Simulation summary

At the PBE level, As1 B4 P2 Sb1 (space group Cm) shows a mean distance from the B site to its 4 nearest neighbours of 2.083 Å.
At the PET-OMAD-S (machine-learned potential) level, Mg2Pd3O8 (space group P63mc) (remark: without LO-TO splitting) shows a highest zone-center phonon of 662 cm⁻¹.
According to WC, SrPbTi2O6 (space group Pmm2) (remark: doubtful) has an electron effective mass of 0.66 electron masses.
In experiments on SiO2 (P3221), the volume is 12.55 Å³/atom (diffraction). At the PBEsol level, SiO2 (space group C2/m) shows a volume of 9 Å³ per atom.